Computed values

Calculations on PtSiO₃ in C2/m with rVV10 yield a V/N of 12.4 Å3/atom.
In the lab, V3Pd (Pm-3n) shows a volume of 13.96 Å³/atom (diffraction). Calculations on A15 V₃Pd with optPBE-vdW yield a V/N of 14.0 Å3/atom.
With HISS+SOC, we obtain for Ca₂PtAuP₂ in P-6m2 ((001) in-plane biaxial strain of +3%) a V/N of 21.1 Å3/atom.
Calculations on YRh₃B₂ in P6/mmm with SOGGA yield a V/N of 12.8 Å3/atom.
With GGA-PBEsol, we obtain for Mg5Ag in R32 a V/N of 20.4 Å3/atom.
Calculations on Zn₂Si in Fm-3m ((001) in-plane biaxial strain of -2%) with PET-MAD-S 1.6 (machine-learned potential) yield a V/N of 16.6 Å3/atom.
Calculations on H₄PbNCl₃ in R3 (at p = 4 GPa) with r²SCAN yield a V/N of 17.5 Å3/atom.
Calculations on Hf2MoFe in Fm-3m with LDA yield a V/N of 15.8 Å3/atom.
Calculations on Ca₂CdAl₇ in P4mm with LDA yield a V/N of 20.2 Å3/atom.
With r²SCAN, we obtain for In₇As₂Sb₅ in R3m a V/N of 33.3 Å3/atom.
With SCAN+rVV10, we obtain for CdCuSi in F-43m a V/N of 17.2 Å3/atom.
With GGA-PBEsol, we obtain for MgZn7Si4 in P-43m a V/N of 16.9 Å3/atom.
Calculations on Zr₄Al in I4/m with GGA-PBEsol yield a V/N of 20.9 Å3/atom.
With SevenNet-0 (machine-learned potential), we obtain for B₄N₂AsP in Pm (at p = 4.5 GPa) (remark: doubtful: it relaxed to a cell whose proportions differ from the given one's by over 8%) a V/N of 8.7 Å3/atom.
Calculations on InO in I4/mmm (at p = 8 GPa) with WC yield a V/N of 16.8 Å3/atom.
Measurements on Li2AuGa (F-43m) find a volume of 14.81 Å³/atom (diffraction). Calculations on Li₂AuGa in F-43m with r²SCAN+SOC yield a V/N of 14.6 Å3/atom.